DFT results

When Hf2Sn2S5Se3 (P3m1) is calculated with r²SCAN+D3(BJ), the lattice constant a is 3.695 Å and the lattice constant c is 24.14 Å. We ran r²SCAN on Si substituting for P in Ga4PAs3 (P-4m2) (1 in 4) and found that its lattice constant a is 3.965 Å, its lattice constant c is 11.30 Å, its mean distance from the doped site to its 4 nearest neighbours is 2.390 Å and its change in volume per atom is 0.515 %. We ran r²SCAN+D3(BJ) on 3R-TaS$_{2}$ (R3m) and found that its lattice constant a is 3.321 Å, its lattice constant c is 18.30 Å, its density is 6.985 g/cm³, its mean distance to the nearest neighbour is 2.466 Å and its mean distance from Ta to its 6 nearest neighbours is 2.467 Å. Experiment gives it a = 3.32, c = 17.94 Å (3-layer polytype, powder X-ray diffraction). Experiment gives TaS2 (hexagonal) a density of 6.86 g/cm³ (298 K). We ran r²SCAN on yttrium replacing barium (Y$_\text{Ba}$) in BaOsF$_{6}$ (R$\bar{3}$m) (1/4 substitution) and found that its lattice constant a is 7.352 Å, its lattice constant c is 7.136 Å, its mean distance from the doped site to its 12 nearest neighbours is 2.536 Å and its change in volume per atom is -5.790 %. We ran r²SCAN on Co14AuNi12 (I4/mmm) and found that its lattice constant a is 7.426 Å and its lattice constant c is 10.66 Å. We ran r²SCAN on Co$_{9}$PdB$_{4}$P$_{2}$ (C2/m) (long dopant–dopant distance) and found that its lattice constant a is 7.690 Å, its lattice constant b is 10.20 Å, its lattice constant c is 7.689 Å and its shortest distance between the two Pd atoms is 5.437 Å. When germanium replacing tin (Ge$_\text{Sn}$) in LaIr$_{2}$SnSb (Cmme) (1/6 substitution) is calculated with r²SCAN, the lattice constant a is 6.255 Å, the lattice constant b is 6.269 Å, the lattice constant c is 10.94 Å, the mean distance from the doped site to its 4 nearest neighbours is 2.539 Å and the change in volume per atom is -1.093 %. We ran HSE on HgZn$_{4}$S$_{3}$Te$_{2}$ (Cm) and found that its lattice constant a is 13.49 Å, its lattice constant b is 4.115 Å, its lattice constant c is 10.05 Å, its density is 5.549 g/cm³, its mean distance to the nearest neighbour is 2.430 Å and its β of the conventional cell is 119.2 °. When magnesium replacing zinc (Mg$_\text{Zn}$) in stannite Cu$_{2}$ZnGeSe$_{4}$ (I$\bar{4}$2m) (1/4 substitution) is calculated with r²SCAN, the lattice constant a is 5.616 Å, the lattice constant c is 11.15 Å, the mean distance from the doped site to its 4 nearest neighbours is 2.562 Å and the change in volume per atom is 0.948 %. When TiMoSi$_{2}$C$_{4}$ (P3m1) is calculated with r²SCAN, the lattice constant a is 3.163 Å and the lattice constant c is 10.79 Å. When iron replacing chromium (Fe$_\text{Cr}$) in CrPd$_{9}$Ag$_{2}$ (P4/mmm) (1/4 substitution) is calculated with GGA-PBEsol (remark: not the ground state), the lattice constant a is 3.895 Å, the lattice constant c is 11.63 Å, the mean distance from the doped site to its 12 nearest neighbours is 2.705 Å and the change in volume per atom is -0.035 %. When manganese replacing gold (Mn$_\text{Au}$) in Rb$_{2}$AuBi (Cmcm) (1/8 substitution) is calculated with HSE, the lattice constant a is 11.26 Å, the lattice constant b is 8.228 Å, the lattice constant c is 6.983 Å, the mean distance from the doped site to its 2 nearest neighbours is 2.741 Å and the change in volume per atom is -0.057 %.